Calculated properties

Formula; Symmetry; Case; Method; Magnetic moment per atom [Bohr magnetons per atom]; measured
intermetallic FeCo3; P-6m2, no. 187; -; DFT (LDA); 1.84; -
antiperovskite Mn3GaC; Pm-3m; spins alternating (111) planes; PW91; 0.00; Mn3GaC (cubic perovskite, Pm-3m): saturation moment per atom 0.852 μB (ferromagnetic cubic phase)
chromium manganese sulfide CrMnS2; P4/mmm, no. 123; -; DFT (r2SCAN); 2.24; -
MnCl2; C2/m; -; hybrid DFT (HSE06); 0.00; -
Sn2SbVO6; Pmm2, no. 25; -; DFT-PBEsol; 0.07; -
intermetallic Fe3Ga; Pm-3m, no. 221; keeping the Fe3Si lattice; DFT (r2SCAN); 1.77; -
tin rhenium selenide SnReSe4; P2/m, no. 10; -; DFT-PBE; 0.15; -
intermetallic Ni3Fe; P-6m2, no. 187; -; DFT-PBE; 1.08; Ni3Fe (Pm-3m): saturation moment per atom 1.183 μB (magnetic induction)